Computed values

| Formula | Space group | System | Functional | Calculated electronic band gap [eV] | observed |
|---|---|---|---|---|---|
| nickel | - | (111) slab, 8.1 Å thick layer | LDA | 0.00 | bulk Ni (Fm-3m): band gap 0 eV (a metal, no gap) |
| Li2ICl | P4/mmm | - | GGA-PBE | 4.63 | - |
| L10 AuCu | P4/mmm | (110) surface, 12.1 Å film | GGA-PBEsol | 0.00 | - |
| CsPbBr3 | I4/mcm | - | LDA | 1.38 | - |